Computed values

We ran PBEsol+D3(BJ) on Cl1 Eu1 F1 (space group P4/nmm) (uniaxial strain ∥ [001]: +2%) and found that its net magnetic moment is 2.3 μB/atom. When Be1 Co2 Si1 (space group P4/mmm) is calculated with r2SCAN+SOC, the density of states within about 0.2 eV of the Fermi level is 0.388 states/eV per atom. When Br22 C10 (space group P1̄) is calculated with HSE06+D3(BJ) (remark: doubtful: the cells may differ in a second way, such as a distortion that only some of them made, so their differences needn't come from the stated change), the bulk modulus is 11 GPa. When ordered InP₀.₅As₀.₂₅Sb₀.₂₅ (space group Pmm2) is calculated with PET-OMat-S (machine-learned potential) (remark: without LO-TO splitting), the highest zone-center phonon frequency is 287 cm-1. We ran B3LYP on Hg1 Se1 (space group R3m) (remark: doubtful: the k-mesh, or the interpolation on it, may be too coarse) and found that its theoretical band gap is 0.4 eV. When Hg1 Se1 (F-43m) is measured, the band gap is 0.0 eV (zero-gap material). We ran r2SCAN on wakefieldite (YVO₄) ((100) biaxial strain, ε = +2%) and found that its theoretical smallest direct gap is 3.244 eV. When unstrained YVO4 (I41/amd) is measured, the optical gap is 4.0 eV (approximate absorption edge). When Mg1 O6 Sn5 (space group P4mm) ((001) biaxial strain, ε = +2%) is calculated with PBEsol+D3(BJ), the theoretical band gap is 0.7 eV. When C₄H₁₀N₂O₄ (space group Pccn) ((010) biaxial strain, ε = -1%) is calculated with r2SCAN+D3(BJ)-ATM (remark: doubtful), the hole mass (harmonic mean over directions) is 6.603 m_e. When ordered CsI₁.₅Br₀.₅ (space group C2/m) is calculated with PBEsol, the volume is 51 Å³/atom. When orpiment (As₂S₃) (uniaxial strain ∥ [001]: -1.2%) is calculated with r2SCAN+D3(BJ), the lattice constant a is 4.306 Å, the lattice constant b is 9.638 Å, the lattice constant c is 12.03 Å, the density is 3.481 g/cm³, the mean distance to the nearest neighbour is 2.263 Å and the shortest distance from S to its first shell of neighbours is 2.250 Å. Experiment gives As2S3 (monoclinic alpha (orpiment), P21/c) a = 4.263, b = 9.606, c = 12.184 Å (300 K, P21/c setting, synchrotron powder XRD, on the paper's own axes). Experiment gives unstrained As2S3 (orpiment, P21/c) a density of 3.48 g/cm³ (calculated from X-ray cell). We ran vdW-DF3-opt2 on Cl2 Hg1 S1 Sb2 Se1 (space group Cm) and found that its theoretical band gap is 1.1 eV. We ran PBEsol on NbCrPt6 (space group P-6m2) (remark: doubtful: two programs disagree under PBEsol) and found that its density of states within about 0.2 eV of the Fermi level is 0.902 states/eV per atom. We ran HSE06 on ordered Zn₀.₂Mg₀.₈Se₀.₂Te₀.₈ (space group Imm2) and found that its theoretical smallest direct gap is 2.689 eV. When K1 Li1 O4 Zn3 (space group Cm) ((001) biaxial strain, ε = +0.5%) is calculated with r2SCAN, the lattice constant a is 11.58 Å, the lattice constant b is 3.338 Å, the lattice constant c is 8.096 Å, the density is 4.576 g/cm³, the mean distance to the nearest neighbour is 2.030 Å and the shortest distance from K to its first shell of neighbours is 2.817 Å. We ran TASK on Cd1 In1 Li1 Se3 (space group Cm) ((010) biaxial strain, ε = +3%) (remark: doubtful) and found that its hole mass (harmonic mean over directions) is 0.642 m_e. When Ag2 Cs2 Se4 Zr1 (space group C222) is calculated with DD-RSH-CAM, the theoretical smallest direct gap is 3.906 eV. When 10H-ZnS (space group P6₃mc) (+0.75% [112̄0]/[11̄00] shear strain) is calculated with PET-OMAD-S (machine-learned potential), the energy relative to the unstrained cell is 0.114 meV/atom and the shear stress is 0.255 GPa. We ran HSE06 on Cr1 Li1 S2 (space group C2/m) and found that its largest spin moment on one atom is 2.971 μB. Experimentally, Cr1 Li1 S2 (P-3m1) has an ordered moment of 2.26 μB (for Cr, powder neutron diffraction). When Al3 Ni2 Ru3 Ti2 (space group P4mm) is calculated with PET-OMat-S (machine-learned potential), the bulk modulus is 180 GPa. We ran HSE06 on In1 Mg1 Ni1 Pt1 (space group F4̄3m) (uniaxial strain ∥ [111]: +2%) and found that its theoretical band gap is 0.0 eV. We ran TM on Nb3Pd (space group Pm-3n) and found that its density of states within about 0.2 eV of the Fermi level is 1.184 states/eV per atom. We ran r2SCAN on Br1 H1 N2 Pb4 (space group R3̄m) and found that its formation energy is 0.2 eV/atom. We ran SevenNet-l3i5 (machine-learned potential) on Al3 Ni1 Pt1 Rh1 (space group P4mm) (uniaxial strain ∥ [110]: +2.4%) and found that its energy relative to the unstrained cell is 1.966 meV/atom and its uniaxial stress, positive in tension is 2.042 GPa. When Ag2CdSnSe2Te2 (space group Ama2) is calculated with PBEsol, the formation energy is -0.2 eV/atom.